DFT results

- Ge1 Ir2 Sc1 (I4/mmm, No. 139): GGA-PBEsol average volume per atom 14.9 Å³ per atom
- Al1 In1 Rh2 (P-3m1, No. 164), 3/3 SL: MACE-MPA-0 (machine-learned potential) average volume per atom 15.3 Å³ per atom
- 4Hb-tantalum disulphide (P63/mmc, No. 194): r²SCAN+D3(BJ) average volume per atom 19.2 Å³ per atom [expt.: TaS2 (Fmm2): volume 35.06 Å³/atom (diffraction)]
- Cd1 P1 Sb1 (R3m, No. 160): r²SCAN average volume per atom 23.6 Å³ per atom
- Ag1 Au1 In6 La2 (P4mm, No. 99), 2/2 SL: GGA-PBEsol average volume per atom 24.8 Å³ per atom
- Ge2 Hf1 O8 Ti1 (I-4, No. 82), 1/1 SL: GGA-PBEsol average volume per atom 9.8 Å³ per atom
- alpha-PtO2 (P-3m1): rVV10 average volume per atom 11.9 Å³ per atom
- C1 Si1 Sn1 (I-4m2, No. 119): r²SCAN average volume per atom 16.8 Å³ per atom
- C4 La1 Y1 (P4/nmm, No. 129), 2/2 SL: r²SCAN-L average volume per atom 15.5 Å³ per atom
- Cu1 La2 Li1 S2 Sr2 Te4 (C2/m, No. 12), 2/2 SL: r²SCAN average volume per atom 29.1 Å³ per atom
- Pd2 Ti1 (I4/mmm, No. 139): optPBE-vdW average volume per atom 15.7 Å³ per atom
- Bi1 N1 Pb3 (P63/mmc, No. 194): GGA-PBEsol average volume per atom 25.2 Å³ per atom
- Hf1 Si1 W1 (Pnma, No. 62): PET-OMat-S (machine-learned potential) average volume per atom 16.7 Å³ per atom
- Ti2TaNbBi2 (P21/m), 2 + 2 superlattice: GGA-PBEsol average volume per atom 19.3 Å³ per atom
- Au1 Cu1 Ga2 Ta8 (P422, No. 89), 1/1 SL: GGA-PBEsol average volume per atom 16.7 Å³ per atom
- Cd1 In1 Si2 Sr4 (Pmm2, No. 25), 2/2 SL: GGA-PBEsol average volume per atom 30.8 Å³ per atom
- Cu2 Sb1 Sn1 (P-6m2, No. 187): GGA-PBEsol average volume per atom 18.6 Å³ per atom
- Ru1 V3 (Cmcm, No. 63): PET-OMAD-S (machine-learned potential) average volume per atom 12.9 Å³ per atom
- In4 S1 Te1 (Cm, No. 8), 1/1 SL: GGA-PBEsol average volume per atom 27.2 Å³ per atom
- Co1 Fe2 Ni4 W1 (P4/mmm, No. 123), 2/2 SL: EAM (force field) average volume per atom 11.5 Å³ per atom
- Ge1 Ir1 Pd1 Si1 Ti2 (Pm, No. 6), 1/1 SL: SevenNet-l3i5 (machine-learned potential) average volume per atom 15.3 Å³ per atom
- Lu6Al2CO (P4/mmm), 2 + 2 superlattice: SevenNet-l3i5 (machine-learned potential) average volume per atom 20.5 Å³ per atom
- C4 Cu2 K1 Rb1 (P4/mmm, No. 123), 1/1 SL: PBEsol+D3 average volume per atom 22.8 Å³ per atom
- FePtMn2Co2Ni2 (Amm2), 1 + 1 superlattice: GGA-PBEsol average volume per atom 11.4 Å³ per atom